Calculated properties

With HSE06, we obtain for Cu₂HgZrS₂Te₂ (C2, No. 5) (uniaxially strained by -1.5% along [001]) a lattice parameter a of 13.19 Å, a lattice parameter b of 5.941 Å, a c of 5.831 Å, a ρ_calc of 5.959 g cm⁻³, a ⟨dNN⟩ of 2.456 Å and a minimum first-shell distance around S of 2.327 Å.
Calculations on bronze-phase TiO₂ (strained +4.5% in shear between [001] and [010]) with SevenNet-0 (machine-learned potential) yield an energy difference ΔE with respect to the unstrained lattice of 3.860 meV per atom and a shear component of the stress tensor of 2.266 GPa.
With HSE12+SOC, we obtain for Sc₅PdGa₄ (P4/mmm, No. 123) an average volume per atom of 19 Å3/atom.
With HSE06, we obtain for K₄AuCuAsP (Cm, No. 8) (at 2 GPa) an average volume per atom of 26 Å3/atom.
Calculations on Fr₂NaLiTe₂ (P-4m2, No. 115) with r²SCAN yield a ΔEf of -1.2 eV per atom.
With rVV10, we obtain for C₁₄H₁₈Au₂Cl₄N₂ (C2/m, No. 12) (biaxial ε∥ = -0.75%, (001) plane) (remark: doubtful) a CBM effective mass of 1.30 m_0.
Calculations on Pt₂CuAgGa₄ (Pm, No. 6) with PBEsol yield a lowest optical phonon frequency at Γ (imaginary shown as negative) of 64.01 cm-1.
With LDA, we obtain for MnCuZn₆ (P4/mmm, No. 123) (biaxial ε∥ = +2%, (001) plane) a density of states N(E) averaged over approximately EF ± 0.2 eV of 0.340 states/eV per atom, a spin polarization around the Fermi energy of -19.81 % and a maximum spin magnetic moment on a single atom of 2.786 μB.
With r²SCAN, we obtain for Ag₅Al₄ (I4/mmm, No. 139) a density of states N(E) averaged over approximately EF ± 0.2 eV of 0.334 states/eV per atom and a total-energy difference E − E_P-1 of 33.74 meV per atom.
Calculations on Sn2S3Se (C2/m) with HSE06@PBE yield a calculated energy gap of 1.9 eV.
Calculations on SrAg2SnS3Se (P1) (-0.75% uniaxial strain along [010]) with PBEsol yield an average volume per atom of 24 Å3/atom.
With HSEsol, we obtain for Tl₂ZnF₄ (I4/mmm, No. 139) ((001) biaxial strain, ε∥ = +2%, ε⊥ = 0) a strong-absorption onset (α = 10 μm⁻¹) of 5.178 eV, a reflectance (589 nm) of 8.476 %, a n at 589 nm of 1.821, an extinction coefficient κ (λ = 589 nm) of 0.000, a n at 193 nm of 2.040 and an extinction coefficient κ (λ = 193 nm) of 1.054.
With PET-OMAD-S (machine-learned potential), we obtain for Ga₆Al₂P₅Sb₃ (R3m, No. 160) a ΔEf of -0.2 eV per atom.
With HSE06, we obtain for CuAuAl₂Te₄ (I-4, No. 82) (at 2 GPa) a calculated energy gap of 1.9 eV.
Calculations on Fe₄Ni₃Mn (Pmmm, No. 47) with r²SCAN (remark: doubtful) yield a ΔEf of 0.0 eV per atom.
Calculations on PdCu₆Ge (P-6m2, No. 187) with SevenNet-l3i5 (machine-learned potential) yield a Voigt–Reuss–Hill shear modulus of 34.16 GPa, an E_Hill of 94.99 GPa, an elastic tensor component C11 of 191.3 GPa, an elastic tensor component C12 of 132.5 GPa, an elastic tensor component C13 of 111.2 GPa and an elastic tensor component C33 of 209.1 GPa.
Calculations on VRhPd₆ (P4/mmm, No. 123) with HSE12 yield a calculated energy gap of 0.0 eV.
Calculations on Sr3Fe2O4Cl2 (I4/mmm) with HSEsol yield an average volume per atom of 16 Å3/atom.
With r²SCAN+SOC, we obtain for HfMoSi₂C₄ (P3m1, No. 156) an average volume per atom of 12 Å3/atom.
Calculations on ZrSnSi2O8 (I-4) with PBEsol yield a strong-absorption onset (α = 10 μm⁻¹) of 3.811 eV, a reflectance (589 nm) of 14.34 %, a n at 589 nm of 2.219, an extinction coefficient κ (λ = 589 nm) of 0.000, a n at 193 nm of 2.497 and an extinction coefficient κ (λ = 193 nm) of 0.560.
Calculations on Sr₂Pt₃LiAs₄ (P-4m2, No. 115) (lattice fixed to that of Sr₂Pt₃LiSb₄) with vdW-DF-C09 (remark: doubtful) yield a density of states N(E) averaged over approximately EF ± 0.2 eV of 0.376 states/eV per atom.
With rMS-RPBEl, we obtain for Sr₂TeSe₂ (I4/mmm, No. 139) (at 3 GPa) a calculated minimum direct band gap of 1.845 eV.
With LDA, we obtain for VWS₃Se (P3m1, No. 156) (remark: doubtful: it includes the strain energy of another functional's geometry) a ΔEf of -0.9 eV per atom.
Calculations on Al4W5 (P-3m1) with r²SCAN yield a calculated energy gap of 0.0 eV.
With PBEsol, we obtain for TiV₅C₄ (P4/m, No. 83) a lowest optical phonon frequency at Γ (imaginary shown as negative) of 217.2 cm-1.
Calculations on NiGe₂ (C2/m, No. 12) with r²SCAN yield a ΔEf of 0.0 eV per atom.
With r²SCAN, we obtain for V₄MnMo₃ (P4/mmm, No. 123) (P4/mmm ordered phase, 50% dissimilar pairs) a calculated energy gap of 0.0 eV.
With HSE06+D3(BJ), we obtain for simple cubic P (at 10 GPa) an average volume per atom of 13 Å3/atom. In the lab, P (Cmce) at ambient pressure shows a volume of 19.03 Å³/atom (293 K, diffraction).
With r²SCAN, we obtain for Sc3CoGa3Ge2 (P-62m) (-1.5% uniaxial strain along [1-100]) a density of states N(E) averaged over approximately EF ± 0.2 eV of 0.281 states/eV per atom, an energy difference ΔE with respect to the unstrained lattice of 1.990 meV per atom and a uniaxial stress (+ tensile, − compressive) of -2.556 GPa.
Calculations on Sr₄MgZnSb₄ (Cm, No. 8) with evGW0@r²SCAN yield a calculated minimum direct band gap of 1.508 eV.
With GAM, we obtain for GaInO3 (P2/m) a ΔEf of -1.4 eV per atom.
Calculations on Hf₂FeIr₃ (Cmmm, No. 65) with PBEsol+SOC yield a density of states N(E) averaged over approximately EF ± 0.2 eV of 0.828 states/eV per atom, a maximum spin magnetic moment on a single atom of 2.435 μB and a largest absolute orbital contribution to an atom's magnetic moment of 0.074 μB.